Benchmark for AgIn5Se8 (P-42m)

Lattice constant c. Calculations give 11.66 Å with DFT (PBEsol) and 11.95 Å with DFT (r2SCAN). Experiment gives 11.623 Å (polycrystal, powder X-ray diffraction), 11.622 Å (diffraction) and 11.584 Å (tetragonal P-42m, single crystal, 293 K, single-crystal XRD).